{"compound": "La3RuSn", "space_group": "Pm-3m", "method": "optPBE-vdW", "bulk modulus [GPa]": 52}
{"compound": "Ta7Ir", "space_group": "Im-3m", "method": "HSE06", "bulk modulus [GPa]": 225}
{"compound": "Ca2SiO4", "space_group": "I4/mmm", "system": "at 16 gigapascals", "method": "rigid-ion Morse (force field)", "bulk modulus [GPa]": 255, "experiment": "Ca2SiO4 (P21/c) at ambient pressure: bulk modulus 103 GPa (powder)"}
{"compound": "MoPd12", "space_group": "Im-3", "method": "r²SCAN", "bulk modulus [GPa]": 174}
{"compound": "CdHg3Zn4Te8", "space_group": "P3m1", "method": "SevenNet-0 (machine-learned potential)", "bulk modulus [GPa]": 36}
{"compound": "HfAu4Cd", "space_group": "C2/m", "method": "MACE-MPA-0 (machine-learned potential)", "bulk modulus [GPa]": 117}
{"compound": "ZnGa2SnN4", "space_group": "Pm", "method": "PET-OMAD-S (machine-learned potential)", "bulk modulus [GPa]": 157}
{"compound": "HfWTi2Si4", "space_group": "Pmm2", "method": "GGA-PBEsol", "bulk modulus [GPa]": 160}
{"compound": "MnCuCoAl", "space_group": "F-43m", "method": "SevenNet-0 (machine-learned potential)", "bulk modulus [GPa]": 122}
{"compound": "V3GaC", "space_group": "Pm-3m", "method": "r²SCAN", "remark": "doubtful", "bulk modulus [GPa]": 204}
{"compound": "Mn6Bi2P", "space_group": "P-62m", "method": "MACE-MPA-0 (machine-learned potential)", "bulk modulus [GPa]": 77}
{"compound": "Ru3NiGa4", "space_group": "R-3m", "method": "SevenNet-l3i5 (machine-learned potential)", "bulk modulus [GPa]": 186}
{"compound": "GaS2", "space_group": "P-1", "method": "r²SCAN+D3(BJ)", "bulk modulus [GPa]": 26}
{"compound": "ZrNb", "space_group": "Pmm2", "system": "same cell size and shape as TaNb", "method": "PET-OMat-S (machine-learned potential)", "bulk modulus [GPa]": 168}
{"compound": "NiAl2", "space_group": "Fm-3m", "method": "GGA-PBEsol", "bulk modulus [GPa]": 121}
{"compound": "ZnAl2HfN4", "space_group": "I-42m", "method": "LDA", "bulk modulus [GPa]": 191}